DFT results

[r²SCAN] Rh4ZrCa (space group F-43m): volume = 17 Å³/atom
[r²SCAN] SnIr2Nb2Si (space group Pm): volume = 19 Å³/atom
[r²SCAN] Y20Ge12C (space group P2/m): volume = 24 Å³/atom
[r²SCAN] TiCu3S4 (space group I-42m): volume = 18 Å³/atom
[r²SCAN] AcYF6 (space group P42/m): volume = 15 Å³/atom
[r²SCAN] WCr3B2 (space group Fmm2): volume = 10 Å³/atom
[r²SCAN+U] Sn2MnF6 (space group C2/c): volume = 18 Å³/atom
[r²SCAN] Co4ZnS8 (space group F-43m): volume = 16 Å³/atom
[r²SCAN+rVV10] Pb2Rb3Br2Cl5 (space group I4/mmm): volume = 37 Å³/atom
[r²SCAN+U] Mg6CrO8 (space group Fm-3m): volume = 10 Å³/atom
[r²SCAN] Na2Cr2O7 (space group P-1): volume = 14 Å³/atom; vs expt.: volume = 14.51 Å³/atom (diffraction)
[r²SCAN] Rh3Zn3O8 (space group R-3m): volume = 11 Å³/atom